DFT results

According to PET-MAD-S 1.6+D3(BJ) (machine-learned potential), trigonal AlBNP [P3m1, No. 156] has a lowest optical phonon at the zone centre (negative if imaginary) of 196.7 cm⁻¹.

When Nb2C (hcp, P63/mmc) at ambient pressure is measured, the resistivity is 65 μΩ cm (298 K). According to DFT (r2SCAN), trigonal Nb2C [P-3m1, No. 164] (under 3 GPa) has a resistivity from phonons at 300 K (in the basal plane) of 23.66 μΩ cm, a resistivity from phonons at 300 K (along c) of 20.00 μΩ cm, an electron-phonon coupling constant λ of 0.202 and an electrons' mean free path at 300 K of 13.22 nm.

As measured, KCl (Fm-3m) has a bulk modulus of 17.4 GPa (rocksalt, 293 K). According to DFT (PBEsol), rock-salt KCl [Fm-3m] has a bulk modulus of 19 GPa.

At the PET-OMat-S (machine-learned potential) level, CuAu-ordered GaInP2 [P-4m2, No. 115] shows an energy of formation of -0.30 eV per atom.

Experiment gives Mg2SiO4 (forsterite, Pnma) a band gap of 8.7 eV (300 K, normal-incidence specular reflectance). According to HSEsol, gamma-Mg2SiO4 has a theoretical smallest direct gap of 6.841 eV.

According to DFT (PBEsol), tetragonal InB2P3 [I-4m2, No. 119] has a volume of 15.3 Å³ per atom.

In the lab, Pt2La (Fd-3m) shows a volume of 19.58 Å³/atom (diffraction). According to PET-MAD-S 1.6 (machine-learned potential), C15 Pt2La [Fd-3m, No. 227] has a volume of 20.0 Å³ per atom.

At the AM05 level, rhombohedral MoVTaC2 [R3m, No. 160] shows a density of states within about 0.2 eV of the Fermi level of 0.626 states/eV per atom.

According to DFT (LDA), tetragonal In2SbP [P-4m2, No. 115] has an energy of mixing from InP and InSb in the F-43m structure of 48.56 meV/atom.

At the DFT (PBEsol) level, cubic InAl3Sb4 [P-43m, No. 215] shows a bulk modulus of 51 GPa.

At the LAK level, Al4PAs3 [R3m] shows a theoretical smallest direct gap of 2.931 eV.

When CdSe (F-43m) is measured, a = 6.077 Å (zinc blende) and the density is 5.74 g/cm³ (zincblende, 300 K). At the DFT (PBEsol) level, zincblende CdSe shows a lattice constant a of 6.090 Å, a density of 5.629 g/cm³ and a mean distance to the nearest neighbour of 2.637 Å.